manganese rhodium oxide MnRh2O4 (Fd-3m), +2.4% biaxial strain in the (001) plane / PW91 / maximum site-projected spin moment: 4.338 μ_B
MnGeO3 (manganese metagermanate) (R3c), at 7.5 GPa / rigid-ion Morse (force field) (remark: not the ground state; doubtful) / volume per atom: 9.6 Å3/atom [experiment: MnGeO3 (Pbca) at ambient pressure: volume 12.20 Å³/atom (diffraction)]
TaVRe intermetallic (Imma) / r²SCAN (remark: doubtful: it includes the strain energy of another functional's geometry) / ΔEf: -0.33 eV/atom
LaBi2O4Cl (P4/mmm), +1.5% shear strain between [110] and [001] / GGA-PBEsol / directionally averaged hole effective mass (harmonic mean): 0.993 m_e / energy relative to the unstrained structure: 0.115 meV/atom / τ: 0.186 GPa